Simulation summary

With SevenNet-0 (machine-learned potential), we obtain for InAg2LaO2Se2 in P4mm an average volume per atom of 19.5 Å³ per atom.
With GGA-PBEsol, we obtain for Au3Ag7 in C2/m an average volume per atom of 16.7 Å³ per atom.
With HSE, we obtain for SnTi2Ba2O8 in C2/m an average volume per atom of 15.0 Å³ per atom.
Calculations on C5H9NO3S in P1 (at 3 GPa) with PET-OMat-S+D3(BJ) (machine-learned potential) yield an average volume per atom of 7.9 Å³ per atom. As measured, C5H9NO3S (P1) at ambient pressure has a volume of 9.70 Å³/atom (298 K, diffraction).
Calculations on LiSeAsS in Cm ((100) biaxial strain, ε = +1%) with r²SCAN yield an average volume per atom of 20.9 Å³ per atom.
With optB88-vdW, we obtain for InZnAgPd in F-43m an average volume per atom of 17.5 Å³ per atom.
Calculations on C2H6N4Se2 in P21/c ((001) biaxial strain, ε = +1.5%) with HSE06+D3(BJ) yield an average volume per atom of 11.3 Å³ per atom.
Calculations on RbK2Cu3As2 in R-3m with GGA-PBEsol yield an average volume per atom of 24.2 Å³ per atom.
Calculations on Cu5Zn4In in P4/mmm (-0.8% uniaxial strain along [110]) with HSE yield an average volume per atom of 13.8 Å³ per atom.
With rVV10, we obtain for C6H14N8NiO2 in P21/c an average volume per atom of 8.7 Å³ per atom. In experiments on it, the volume is 8.97 Å³/atom (100 K, diffraction).
Calculations on CoCu2S3 in Pmmn (-0.5% strain applied along the [001] axis) with GGA-PBEsol yield an average volume per atom of 17.5 Å³ per atom.
With HSE, we obtain for InCo2Mn in Fm-3m (remark: doubtful) an average volume per atom of 15.5 Å³ per atom.
Calculations on InPd5Zr4 in P4/mmm (+2% strain applied along the [110] axis) with r²SCAN yield an average volume per atom of 18.6 Å³ per atom.
With PET-OMat-S (machine-learned potential), we obtain for PtZrGe in Pnma an average volume per atom of 17.4 Å³ per atom. Experiment gives PtZrGe (Pnma) a volume of 16.91 Å³/atom (295 K, diffraction).
Calculations on Ag2BaSbSi in I4mm with GGA-PBEsol yield an average volume per atom of 23.5 Å³ per atom.
With GGA-PBEsol, we obtain for FeRuGa in P1 an average volume per atom of 12.7 Å³ per atom.
With HSE, we obtain for In2ScB2N5 in R3m an average volume per atom of 11.3 Å³ per atom.
Calculations on ZnTi2O4 in Cmcm with SevenNet-0 (machine-learned potential) yield an average volume per atom of 10.1 Å³ per atom.
With PET-MAD-S 1.6+D3(BJ) (machine-learned potential), we obtain for InGa4P4Sb in Imm2 (+1% biaxial strain in the (001) plane) an average volume per atom of 22.5 Å³ per atom.
Calculations on ilmenite SnZnO3 (-2% strain applied along the [0001] axis) with PBEsol+D3 yield an average volume per atom of 11.3 Å³ per atom.
With PET-OMAD-S (machine-learned potential), we obtain for AlCu3Te4 in I-42m (+2% strain applied along the [001] axis) an average volume per atom of 25.8 Å³ per atom.
Calculations on Cu2GaAlS4 in I-4 (-1.5% uniaxial strain along [110]) with r²SCAN yield an average volume per atom of 18.3 Å³ per atom.
With r²SCAN, we obtain for GaSnBO4 in Pnma an average volume per atom of 12.1 Å³ per atom.
Calculations on InHf3O in Cmcm ((001) biaxial strain, ε = +1.5%) with r²SCAN yield an average volume per atom of 17.9 Å³ per atom.